First-principles data

With DFT-r2SCAN, we obtain for palladium nickel silicide (PdNi3Si4) [#6] (under uniaxial strain of +2.4% in the [001] direction, other dimensions fixed) a theoretical band gap of 0.00 eV.
With GW (G0W0 from PBE), we obtain for B1 LiCl ((110) in-plane biaxial strain of -2%) a theoretical band gap of 9.27 eV. Measurements on unstrained LiCl (rock salt, Fm-3m) find a band gap of 9.4 eV (mostly low-temperature values).
With GW (G0W0 from PBE), we obtain for ZrNF [#216] (under uniaxial strain of +1% in the [001] direction, other dimensions fixed) a theoretical band gap of 4.33 eV.
With DFT (LDA), we obtain for magnesium zinc oxide (MgZnO2) [#156] a theoretical band gap of 1.65 eV. As measured, MgZnO2 (alloy, P63mc) has a band gap of 4.5 eV (film).
With PBE0, we obtain for scandium zinc aluminum carbide (ScZnAlC2) [#115] (at 3 GPa) a theoretical band gap of 2.15 eV.
Calculations on In5GaP6 [P3m1] with PBE+D4 yield a theoretical band gap of 0.51 eV.
Calculations on Cu4Zn intermetallic [#187] (strained +3.6% in shear between [0001] and [11-20]) with DFT-PBE yield a theoretical band gap of 0.00 eV.
With HSE06@PBE, we obtain for SnSiO4 [#7] ((001) in-plane biaxial strain of +4.5%) a theoretical band gap of 4.98 eV.